Simulation summary

compound  space group  case  theory  result  experiment
CaAl2Se3S  Ccc2  -  PET-OMAD-S (machine-learned potential)  V/N 23.7 Å3/atom  -
InCu  P63/mmc  -  DFT-PBEsol  V/N 18.3 Å3/atom  -
Se1 Zn1  P63mc, no. 186  -  DFT (r2SCAN)  V/N 22.7 Å3/atom  Se1 Zn1 (F-43m): volume 22.55 Å³/atom (diffraction)
delafossite ScCuO2  R-3m, no. 166  under uniaxial strain of -2.4% in the [1-100] direction, other dimensions fixed  DFT (r2SCAN)  mean NN distance 1.883 Å; min. O–1NN distance 1.815 Å; distance from O to its farthest first-shell neighbor 1.815 Å  -